Calculated properties

compound, symmetry, system, functional, remark, result, experiment
α-germanium telluride, -, -, PBEsol, -, a-axis length 4.155 Å; unit-cell parameter c 10.44 Å, "a = 4.16, c = 10.677 Å (powder XRD)"
Ge2Si, Imma, "(100)-oriented surface, hydrogen-terminated film, 5.9 Å thick", revPBE, -, ionization potential (IP) 4.6 eV, -
Ga3AlP2As2, R3m, "(11-20) surface, 5.9 Å film", PBEsol, -, electron affinity (EA) 5.1 eV, -
sodium zinc hafnium oxide Na2ZnHfO4, C2/m, "(010)-oriented surface, t_film = 7.8 Å", HSE06@PBE, -, computed energy gap 3.2 eV, -
zinc blende ZnS, F-43m, "(110)-oriented surface, t_film = 9.6 Å", revPBE+D3, -, electron affinity (EA) 3.6 eV, "electron affinity 3.8 eV ((110) face, photoemission ionisation energy minus band gap)"
MnBi2Se2Te2, R3m, "two-dimensional structure, number of layers: 2", vdW-DF, -, computed energy gap 0.3 eV, -
1T-tantalum disulfide, -, -, LDA, -, density of states within about 0.2 eV of the Fermi energy 0.453 states/eV per atom; average v_F 5.750 10⁵ m/s, -
gallium aluminum oxide GaAl3O6, R3, "Ga-site Cd (CdGa), 1 out of 4", PBEsol, -, a-axis length 4.872 Å; unit-cell parameter c 13.20 Å; average distance from the dopant site to its 6 nearest neighbors 2.189 Å; volume change per atom 2.261 %, -
Co-Fe compound CoFe, -, "(010) slab, thickness ≈ 10 Å, indexed as {110} in the underlying cubic cell, Mn substituted for the outermost Fe", PBEsol, -, density of states within about 0.2 eV of the Fermi energy 0.968 states/eV per atom; electron spin polarization in an energy window around E_F -43.78 %; max. atomic spin moment m_s 3.340 μB, -
GeBiSbS4, R3m, -, rev-vdW-DF2, -, a-axis length 3.932 Å; unit-cell parameter c 37.19 Å; theoretical density 5.320 g/cc; average nearest-neighbor distance 2.713 Å; mean interlayer spacing ⟨d⟩ 12.39 Å, -
hafnium titanium selenide HfTiSe4, C2/m, "two-dimensional structure, number of layers: 2", rVV10, -, cleaving energy 0.4 J m-2, -
HfTaTi2Ge4Si4, C222, -, PBEsol, -, "density of states within about 0.4 eV of the Fermi energy 0.282 states/eV per atom; E_mix (ref. HfTiGe2Si2 and TaTiGe2Si2, both F222) -5.493 meV atom⁻¹", -
AlB3N2P2, Cm, "two-dimensional structure, number of layers: 2", r2SCAN+D3(BJ), -, computed energy gap 1.9 eV, -
sodium zinc telluride Na2Zn3Te4, P-43m, "neutral vacancy on the Na sublattice (VNa) (site 2 of 2), 36-atom simulation cell, with respect to the elemental phases", LDA, -, E_f 1.6 eV, -
ScAuGe, P63mc, "(11-20) surface, 4.4 Å film", PBE, -, average nearest-neighbor distance 2.709 Å; film thickness measured between the outermost atomic centers 2.553 Å; shortest interatomic distance 2.659 Å, -
gold germanide AuGe2, -, "(311) slab, thickness ≈ 8 Å, Sn substituted for the outermost Ge", PBEsol, -, density of states within about 0.2 eV of the Fermi energy 0.372 states/eV per atom, -
RuO2, P42/mnm, "(001) surface, 7.7 Å film", PBE+D2, -, workfunction 4.3 eV, RuO2 (P42/mnm): work function 5 eV
Ta-Mo compound Ta3Mo5, Im-3m, -, r2SCAN+rVV10, doubtful: it includes the strain energy of another functional's geometry, formation enthalpy -0.1 eV/atom, -
hafnium zirconium nitride HfZrN2, P-6m2, -, PBEsol, doubtful, average v_F 4.806 10⁵ m/s, -
KBe2BO3F2, R32, "neutral vacancy on the Be sublattice (VBe), supercell of 36 atoms", PBEsol, -, computed max. energy gap near E_F 3.551 eV; computed HOMO-LUMO gap 1.577 eV, undoped KBe2BO3F2 (R32): optical gap 8.43 eV (UV absorption edge)
C16 Al2Cu, -, "Al-site Zn (ZnAl), 1 out of 16", LDA, doubtful: it includes the strain energy of another functional's geometry, ΔE_sub 0.4 eV, -
Bi4SSe5, Pm, "two-dimensional structure, number of layers: 2", r2SCAN+D3(BJ), doubtful, electron affinity (EA) 5.0 eV, -
ThCr2Si2-type BaPd2As2, -, "(100)-oriented surface, t_film = 9.0 Å", PW91, -, computed energy gap 0.0 eV, "bulk BaPd2As2 (I4/mmm): band gap 0 eV (a metal, no gap)"
niobium nickel silicide NbNiSi, F-43m, "(110)-oriented surface, t_film = 8.0 Å", PBE, -, average nearest-neighbor distance 2.395 Å; film thickness measured between the outermost atomic centers 6.197 Å; shortest interatomic distance 2.330 Å, -